Formula, Space group, System, Functional, Remark, Result, lab value
Ca2N2S, "C2/c, no. 15", -, hybrid DFT (HSE06), doubtful, theoretical Eg (direct) 0.531 eV, -
CaMg2N2, "P-3m1, no. 164", -0.75% uniaxial strain along [0001], DD-RSH-CAM, -, theoretical Eg (direct) 3.605 eV, "unstrained CaMg2N2 (P-3m1): band gap 3.25 eV (powder, optical reflectance)"
LiTaIrAl, F-43m, +4.5% biaxial strain in the (001) plane, HLE17, doubtful: the gap is so narrow that the bands may be crossed or inverted, theoretical Eg (direct) 0.554 eV, -
MgAg2GeS4, I-4, -, hybrid DFT (HSE06), -, theoretical Eg (direct) 2.462 eV, -
Cs2KOBr, P4/mmm, on the lattice of Cs2KOI, hybrid DFT (HSE06), -, theoretical Eg (direct) 1.474 eV, -
ordered In0.75Ga0.25P0.75Sb0.25, "Pmm2, no. 25", -, r²SCAN+SOC, -, theoretical Eg (direct) 0.214 eV, -
Bi2S3, "R-3c, no. 167", -, optPBE-vdW, -, theoretical Eg (direct) 1.461 eV, Bi2S3 (Pnma): smallest direct gap 1.7 eV (electrodeposited film)
ordered Hf0.25Zr0.5Ti0.25O2, "P-42m, no. 111", "+1% biaxial strain in the (100) plane, other dimensions held", hybrid DFT (HSE06), -, theoretical Eg (direct) 5.084 eV, -
R-Nb2O5, C2/m, +1% uniaxial strain along [010], DFT-LDA, -, theoretical Eg (direct) 2.563 eV, "unstrained Nb2O5 (orthorhombic T-phase, Pbam): band gap 3.42 eV (powder, UV-vis spectroscopy)"
In2SSe2, Imm2, -, hybrid DFT (HSE06), -, theoretical Eg (direct) 1.809 eV, -
Li2AuI, Fm-3m, -, ωB97X, -, theoretical Eg (direct) 3.854 eV, -
CdGePAs, I212121, -, DFT-LDA, -, theoretical Eg (direct) 0.259 eV, -
TlSbTeO6, P312, +2% biaxial strain in the (0001) plane, HSEsol, -, theoretical Eg (direct) 2.693 eV, -
CdH4O2Br2, "C2/m, no. 12", -, evGW@r²SCAN, -, theoretical Eg (direct) 6.590 eV, -
SnPbMg2SeTe3, Pm, -, r²SCAN50+SOC, -, theoretical Eg (direct) 3.157 eV, -
ordered Al1.5Ga0.5SbBi, "Fmm2, no. 42", "-3% uniaxial strain along [010], other dimensions held", hybrid DFT (HSE06), -, theoretical Eg (direct) 0.796 eV; strain energy 8.595 meV/atom; tension-positive uniaxial stress -3.075 GPa, -
antifluorite Li2S, Fm-3m, -, LDA (VWN), -, theoretical Eg (direct) 4.094 eV, -
BaSrCa2Sb2O, "I4mm, no. 107", -, hybrid DFT (HSE06), -, theoretical Eg (direct) 1.240 eV, -
ordered TlI0.5Cl0.5, "Amm2, no. 38", -1% biaxial strain in the (001) plane, r²SCAN+rVV10, -, theoretical Eg (direct) 2.179 eV, -
AlGaSe5, "I-4, no. 82", -, hybrid DFT (HSE06), -, theoretical Eg (direct) 2.479 eV; shear modulus (VRH average) 21.89 GPa; Young's modulus (Voigt–Reuss–Hill average) 48.37 GPa; elastic stiffness coefficient c11 51.19 GPa; elastic stiffness coefficient c12 -14.22 GPa; elastic stiffness coefficient c13 10.80 GPa, -
Si4C3Ge, "I-42m, no. 121", -, mBJ, -, theoretical Eg (direct) 0.814 eV, -
NaBaAgSnS4, "I-4, no. 82", at 2 GPa, hybrid DFT (HSE06), -, theoretical Eg (direct) 2.817 eV, -
CaOBr, "C2/m, no. 12", -, DD-r²SCANH, -, theoretical Eg (direct) 6.682 eV, -
CsRbTeF6, P3, "+1% biaxial strain in the (0001) plane, other dimensions held", DD-RSH-CAM, -, theoretical Eg (direct) 9.164 eV, -
SnGe3O6, R3, at 0.5 GPa, r²SCAN+rVV10, -, theoretical Eg (direct) 3.632 eV, -
CaGeTe2, "R-3m, no. 166", at 2 GPa, mTASK, -, theoretical Eg (direct) 1.961 eV, -
Tl2HgSiSe4, I-42m, +3.6% shear strain between [110] and [001], DD-RSH-CAM, -, theoretical Eg (direct) 1.679 eV, -
GaAl2P2Sb, "Imm2, no. 44", -, DD-RSH-CAM, -, theoretical Eg (direct) 1.427 eV, -
Sr2GeO4, "I4/mmm, no. 139", "+1.5% biaxial strain in the (001) plane, other dimensions held", hybrid DFT (HSE06), -, theoretical Eg (direct) 4.711 eV, -
Sr3Ca3GeO8, "C2/m, no. 12", -1.5% biaxial strain in the (001) plane, DFT (PBEsol), -, theoretical Eg (direct) 2.150 eV, -
NaAsSe3, "C2/m, no. 12", -, HISS+SOC, -, theoretical Eg (direct) 2.188 eV, -
Cs3NaSe, "Pm-3m, no. 221", -, B3PW91, -, theoretical Eg (direct) 1.391 eV, -